DFT results

According to GFN1-xTB (tight binding), wurtzite gallium arsenide (P63mc, #186) has a mean atomic volume of 24.1 Å³/atom. Measurements on GaAs (F-43m) find a volume of 22.59 Å³/atom (diffraction).
At the PBEsol level, TaNb2WC4 (Pmm2, #25) shows a mean atomic volume of 11.1 Å³/atom.
According to r2SCAN+D3(BJ), AlB3N2P2 (P3m1, #156) (-2.4% biaxial strain in the (0001) plane) has a mean atomic volume of 10.3 Å³/atom.
According to PBEsol, hcp rhodium (P63/mmc, #194) (remark: doubtful) has a mean atomic volume of 13.5 Å³/atom. As measured, Rh (Fm-3m) has a volume of 13.75 Å³/atom (diffraction).
At the PBEsol level, Cs4PtNiH4 (P4/mmm, #123) shows a mean atomic volume of 24.4 Å³/atom.
According to PBEsol, VTaO4 (Cmmm) has a mean atomic volume of 10.9 Å³/atom.
At the PBEsol level, ZrVC2 (P4/mmm, #123) (+3% biaxial strain in the (001) plane) shows a mean atomic volume of 11.3 Å³/atom.
At the PBEsol level, Ag5NiSn2 (Pm, #6) (+0.5% biaxial strain in the (100) plane) shows a mean atomic volume of 17.2 Å³/atom.
At the rVV10 level, Mn3BN3 (P4/mmm, #123) shows a mean atomic volume of 9.2 Å³/atom.
According to PBEsol, Sr2TiRuO6 (I4/m, #87) (remark: doubtful) has a mean atomic volume of 11.8 Å³/atom.
According to PBE, B1 sodium bromide has a mean atomic volume of 27.6 Å³/atom. Experimentally, NaBr (Fm-3m) has a volume of 26.64 Å³/atom (diffraction).
At the PW91 level, hexagonal molybdenum disilicide (+3.6% biaxial strain in the (0001) plane) shows a mean atomic volume of 14.4 Å³/atom. As measured, unstrained MoSi2 (I4/mmm) has a volume of 13.42 Å³/atom (diffraction).